HSE06@PBE run on Li2 O3 Te1 (No. 15), 2D sheet, 1 layer finished: calculated lowest direct band-gap energy E_dir = 5.587 eV
r²SCAN+D3(BJ) run on beta-GaS (P63/mmc), sheet, 2 layers finished: E_vac − E_CBM = 3.87 eV
PET-OMAD-S (machine-learned potential) run on YNb2V4Sn6 (C222) finished: v_t (polycrystal) = 3.108 km/s, Debye temperature derived from elastic moduli = 384.7 K
r²SCAN run on ordered NiGe0.5Si0.5 (No. 26), (010) slab, 11.2 Å film finished: calculated E_g = 0.00 eV
PBE+D3(BJ) run on 2H-WSSe, 2D sheet, 1 layer finished: formation energy = -0.65 eV/atom
MS2 run on Al8 Mo1 Ti3 (No. 38) finished: DOS near E_F (about ±0.4 eV) = 0.505 states/eV per atom
rev-vdW-DF2 run on B1 N1 (No. 187), point defect F_i (q = 0), 36-atom cell finished: maximum atomic displacement in the host lattice = 0.284 Å
r²SCAN run on B2 LuAu (No. 221) finished: volume = 21.6 Å³ per atom; vs lab value: volume 21.35 Å³/atom (diffraction)
PBE run on Ga2 In1 N3 (No. 36), (100) slab, 10.0 Å film finished: E_surf = 1.51 J/m²
r²SCAN run on C1 Ge1 Si2 (No. 156) finished: DOS near E_F (about ±0.4 eV) = 0.127 states/eV per atom
PBEsol run on Al1 Sb1 (No. 36), point defect V_Sb (q = 0), under +0.5% of biaxial strain in the (11-20) plane, 32-atom cell (remark: doubtful) finished: total magnetic moment per cell = 0.493 μB, largest local magnetic moment (spin contribution) = 0.028 μB
PBEsol run on anti-CdI2-type Ta2C finished: formation energy = -0.66 eV/atom; vs lab value: formation enthalpy -213.4 kJ/mol (hexagonal, 298 K)